Computed values

Mn2 O6 Y1 (#162)
functional: PBEsol
magnetic moment per atom: 0.6 μ_B/atom

Hf<sub>3</sub>S<sub>4</sub>Te<sub>2</sub> (C2/m), -2% (100) biaxial strain
functional: rVV10
density of states within about 0.2 eV of the Fermi energy: 0.150 states/eV per atom
energy relative to the unstrained structure: 3.737 meV atom⁻¹
average in-plane normal stress (+ tensile, − compressive): -1.143 GPa

NiZrF<sub>6</sub> (Fm-3m), -0.75% (001) biaxial strain
functional: PBEsol+DMFT
largest screened d-shell local moment in the paramagnetic phase: 1.929 μB
largest instantaneous d-electron local moment: 1.948 μB

CaAlNbIr<sub>2</sub> (I-4m2)
functional: vdW-DF-C09
E<sub>f</sub>: -0.6 eV per atom

Zn<sub>9</sub>Al<sub>2</sub>Ga (P-1)
functional: vdW-DF-cx
remark: doubtful: it relaxed to a cell whose proportions differ from the given one's by over 8%
V/N: 15 Å3/atom

ordered TlGaS<sub>1.5</sub>Te<sub>0.5</sub> (P3m1), at 1 GPa
functional: rVV10
lowest Γ-point phonon frequency excluding acoustic modes (imaginary reported as negative): 18.57 cm^-1

Ba<sub>4</sub>HfGe<sub>3</sub>O<sub>12</sub> (P4/mmm)
functional: r2SCAN
electron band mass: 0.33 m₀

RbCsZnO<sub>2</sub> (I4mm)
functional: r2SCAN+D3(BJ)
remark: doubtful
reciprocal of the direction-averaged inverse hole effective mass: 1.942 m₀

Ti<sub>2</sub>AgAl<sub>3</sub> (P2/m)
functional: PBEsol
computed band gap: 0.0 eV

ZrWMo<sub>2</sub>Si<sub>8</sub> (P4/mmm)
functional: HSE06
density of states within about 0.4 eV of the Fermi energy: 0.159 states/eV per atom
isotropic shear modulus μ (Hill approximation): 170.3 GPa
Young's modulus (Voigt–Reuss–Hill average): 398.1 GPa
elastic stiffness c11: 374.3 GPa
elastic stiffness c12: 120.9 GPa
elastic stiffness c13: 94.52 GPa

Sr<sub>2</sub>NiCu (Amm2)
functional: MACE-MPA-0 (machine-learned potential)
B<sub>0</sub>: 27 GPa

Y<sub>2</sub>Se<sub>3</sub> (C2/m), -1.5% (001) biaxial strain
functional: PBEsol
V/N: 27 Å3/atom

SrSbPO<sub>6</sub> (P312)
functional: PBEsol
isotropic shear modulus μ (Hill approximation): 59.47 GPa
Young's modulus (Voigt–Reuss–Hill average): 153.2 GPa
elastic stiffness c11: 280.7 GPa
elastic stiffness c12: 124.9 GPa
elastic stiffness c13: 57.18 GPa

KScS<sub>2</sub> (P-3m1)
functional: BEEF-vdW
B<sub>0</sub>: 47 GPa

ordered In<sub>0.6</sub>Al<sub>0.4</sub>P<sub>0.6</sub>Sb<sub>0.4</sub> (R3m)
functional: PET-OMat-S+D3(BJ) (machine-learned potential)
elastic stiffness c44: 23.89 GPa
Poisson's ratio (Voigt–Reuss–Hill average): 0.300
empirically estimated Vickers hardness: 4.003 GPa
polycrystalline longitudinal sound velocity: 4.517 km s⁻¹
v<sub>t</sub> (polycrystal): 2.412 km s⁻¹
Debye temperature Θ<sub>D</sub> from the average sound velocity: 268.1 K

Ir<sub>4</sub>N (Pm-3m), constrained to the Co<sub>4</sub>N lattice
functional: SevenNet-l3i5 (machine-learned potential)
remark: without LO-TO splitting
highest Γ-point phonon frequency: 1027 cm^-1

Sc<sub>3</sub>MgAg<sub>2</sub> (P4/mmm)
functional: MS0
computed band gap: 0.0 eV

Ca<sub>5</sub>MgSSe<sub>5</sub> (Cm)
functional: LDA
reciprocal of the direction-averaged inverse hole effective mass: 0.377 m₀
mixing energy relative to Mg<sub>6</sub>SSe<sub>5</sub> and Ca<sub>6</sub>SSe<sub>5</sub> in the C2/m structure: 17.60 meV atom⁻¹

tetradymite-type Bi<sub>2</sub>Te<sub>2</sub>Se (R-3m), applied [11-20]–[1-100] shear of +5.4%
functional: PET-MAD-S 1.6+D3(BJ) (machine-learned potential)
lowest Γ-point phonon frequency excluding acoustic modes (imaginary reported as negative): 35.50 cm^-1

Mo<sub>2</sub>Rh (I4/mmm)
functional: PBEsol
V/N: 15 Å3/atom

ordered MoSi<sub>0.75</sub>Ge<sub>0.25</sub> (C2/m)
functional: PET-MAD-S 1.6 (machine-learned potential)
lowest Γ-point phonon frequency excluding acoustic modes (imaginary reported as negative): 108.3 cm^-1

CaRuCuSi<sub>2</sub> (I-4m2)
functional: PBEsol
E<sub>f</sub>: -0.5 eV per atom

MgLaMn<sub>2</sub>Al (I-4m2)
functional: HSEsol
remark: doubtful: it relaxed to a cell whose proportions differ from the given one's by over 8%
computed band gap: 0.0 eV

CdBe<sub>3</sub>S<sub>3</sub>Se (Pmm2), uniaxial [100] strain of +1.5%
functional: LDA
V/N: 17 Å3/atom

CdAlSbSe (R3m)
functional: PBEsol
computed E<sub>g</sub> (direct): 0.382 eV

NaLiSrSiO4 (I-4)
functional: OFR2
E<sub>f</sub>: -2.6 eV per atom

K<sub>3</sub>VO<sub>4</sub> (I-42m)
functional: LDA
V/N: 19 Å3/atom
expt.: volume 17.82 Å³/atom (diffraction)

Hf<sub>8</sub>Co<sub>2</sub>MgAg (I4/mmm)
functional: r2SCAN+rVV10
V/N: 19 Å3/atom

ScIn2N3 (P-3m1), -1.5% biaxial strain in the (0001) plane
functional: PBE0
computed E<sub>g</sub> (direct): 2.975 eV

Cd<sub>2</sub>YSbO<sub>6</sub> (R3), constrained to the Cd<sub>2</sub>YBiO<sub>6</sub> lattice
functional: PBEsol
lowest Γ-point phonon frequency excluding acoustic modes (imaginary reported as negative): 79.80 cm^-1
average high-frequency dielectric constant: 4.796
long-wavelength index of refraction (isotropic average): 2.190
linear birefringence (e-ray index minus o-ray index): -0.057

SrPb<sub>3</sub>Se<sub>4</sub> (Cmmm)
functional: PBEsol
V/N: 29 Å3/atom

ordered Zn<sub>0.25</sub>Hg<sub>0.75</sub>S (Amm2), constrained to the ZnHg<sub>3</sub>Se<sub>4</sub> lattice
functional: LDA
lowest Γ-point phonon frequency excluding acoustic modes (imaginary reported as negative): 11.41 cm^-1